high-cristobalite aluminum phosphate
functional: SCAN
cell volume per atom: 17.3 Å3/atom
lab value: AlPO4 (P3121): volume = 12.89 Å³/atom (diffraction)